Calculated properties

Cd2MnS3 (P3m1), Se substituting for S (next to 3 Cd and 1 Mn), 1 in 12
functional: DFT (PBE)
remark: not the ground state
lattice parameter a: 4.137 Å
cell length c: 10.09 Å
average distance from the dopant site to its 4 nearest neighbors: 2.608 Å
volumetric strain based on volume per atom: 1.133 %

(11-20) CsNaCl2 surface (R-3m), 4.4 Å thick
functional: DFT (PBE)
valence band maximum below the vacuum level: 5.90 eV

SnGe2O6 (C2/c), Bi_Sn, substituted fraction x = 1/4
functional: r2SCAN+D3(BJ)
calculated largest spacing between adjacent energy levels near the Fermi level: 2.011 eV
calculated gap between the highest occupied and lowest unoccupied levels: 0.323 eV

HfSnS4 (P2/m), nanosheet, 2L
functional: HSEsol
calculated minimum direct band gap: 1.772 eV

CdAgAsO4 (Cmcm)
functional: DFT (PBEsol)
atomic volume: 13.4 Å3/atom

(11-20) K2PtC2 surface (P-3m1), 5.1 Å thick
functional: DFT (PBEsol)
specific surface energy: 0.30 J/m2

(001) TiCoSi surface (Pnma), 10.3 Å thick
functional: DFT (PBE)
specific surface energy: 2.69 J/m2

SnPbC2Si12 (R3m)
functional: DFT (PBE)
volumetric mass density: 3.700 g/cm³
mean distance to the closest neighbouring atom: 2.181 Å
lattice parameter a: 7.539 Å
cell length c: 18.79 Å
average distance between Sn and its 4 nearest neighbours: 2.465 Å
average distance between Pb and its 4 nearest neighbours: 2.527 Å

Al3InP2Sb2 (P1), V_P^0 (next to 2 Al and 2 In), 32-atom supercell
functional: HSEsol
remark: doubtful
net spin magnetic moment per cell: 0.000 μ_B
largest atomic spin magnetic moment: 0.000 μ_B

zinc-blende GaP (F-43m)
functional: DFT (r2SCAN)
atomic volume: 20.2 Å3/atom
expt.: volume = 20.24 Å³/atom (diffraction)

face-centered cubic iridium
functional: r2SCAN+rVV10
D(E) averaged from about 0.2 eV below to about 0.2 eV above E_F: 0.905 states/eV per atom
mean carrier speed at the Fermi energy: 7.961 10⁵ m/s

(0001) corundum-type indium sesquioxide surface, 9.8 Å thick
functional: revPBE
CBM depth below vacuum: 5.21 eV
expt.: In2O3 (Ia-3): electron affinity = 4.5 eV